Calculated properties

Formula  Symmetry  Case  Method  V/N [Å3/atom]  measured
MnAu2  I4/mmm  -  DFT-LDA  15.5  -
Lu$_{2}$GaAl$_{2}$N$_{5}$  No. 119  -  r2SCAN meta-GGA  12.9  -
elpasolite Cs$_{2}$AgBiBr$_{6}$  -  at a pressure of 4 GPa  PET-OMAD-S (machine-learned potential)  31.2  -
A15 V$_{3}$Ge  No. 223  +2.4% uniaxial deformation along [110]  r2SCAN+rVV10  13.3  unstrained V3Ge (Pm-3n): volume 13.55 Å³/atom (diffraction)